{"compound": "orthorhombic CaTa2O4", "space_group": "Pbcm", "method": "HSE06", "calculated smallest direct gap [eV]": 2.49, "calculated band gap including spin-orbit coupling [eV]": 2.10, "theoretical density [g/cm^3]": 8.87, "energy relative to competing phases [meV per atom]": 25}
{"compound": "triclinic Ba2CeYTi2N6", "space_group": "P-1", "method": "r2SCAN", "bulk modulus [GPa]": 94}
{"compound": "tetragonal Tl2Cd13Te16", "space_group": "P-4m2", "system": "(001) surface", "method": "r²SCAN+rVV10", "remark": "may be polar", "surface energy [J/m2]": 0.43}
{"compound": "triclinic Al8OsW11O48", "space_group": "P1", "method": "r2SCAN", "theoretical density [g/cm^3]": 5.12, "energy relative to competing phases [meV per atom]": 30, "cohesive energy per atom [eV per atom]": 6.34}
{"compound": "tetragonal gadolinium niobate", "space_group": "I41/amd", "method": "r2SCAN", "average surface energy γ_avg of the Wulff particle [J/m2]": 0.74, "fractional area of the dominant set of symmetry-equivalent faces on the Wulff polyhedron [%]": 56, "Wulff shape flatness": 1, "elongation of the Wulff shape": 1.44, "Wadell sphericity of the Wulff polyhedron": 0.87, "energy of formation for a particle 5 nanometres in size [eV per atom]": -3.206}
{"compound": "tetragonal Rb2PdSi5S12", "space_group": "P4/n", "system": "(100) surface", "method": "r2SCAN", "surface energy [J/m2]": 0.09}
{"compound": "rhombohedral Zn2SeS", "space_group": "R3m", "method": "r2SCAN", "shear modulus of elasticity [GPa]": 33, "tensile modulus [GPa]": 85}
{"compound": "CsZr4N5", "space_group": "R-3m", "method": "the RPA on the rivals' mixture (on r²SCAN's orbitals)", "RPA energy with respect to decomposition products [meV per atom]": 12}
{"compound": "2H-niobium ditelluride", "method": "r²SCAN+rVV10", "exfoliation energy [meV/Å²]": 22.1, "exfoliation energy excluding the vdW contribution [meV/Å²]": 4}
{"compound": "tetragonal InGaN2", "space_group": "P-4m2", "system": "start: r²SCAN", "expt.": "In0.5Ga0.5N (alloy, wurtzite, P63mc): band gap 1.75 eV (film, 295 K, optical absorption)", "method": "GW (G0W0@r²SCAN)", "calculated energy band gap [eV]": 1.10}
{"compound": "K2Au3Si4O8", "space_group": "Pmmm", "method": "r2SCAN", "E_f [eV per atom]": -2.13}
{"compound": "monoclinic Fe2Cr2O9", "space_group": "C2/c", "method": "r²SCAN+U+rVV10", "mean atomic volume [Å³ per atom]": 16.5}
{"compound": "triclinic LiCuSi2B12", "space_group": "P-1", "method": "r2SCAN", "shear modulus of elasticity [GPa]": 134, "tensile modulus [GPa]": 322}
{"compound": "marcasite-type ruthenium diarsenide", "system": "(010) surface", "method": "r2SCAN", "surface energy [J/m2]": 1.44}
{"compound": "W2Be17", "space_group": "R-3m", "system": "(01-12) surface", "method": "r²SCAN+rVV10", "surface energy [J/m2]": 2.84}
{"compound": "Cu2FeS3", "space_group": "Cc", "system": "(001) surface", "method": "r2SCAN", "adsorption energy of intact H2O (r²SCAN) [eV]": -0.31}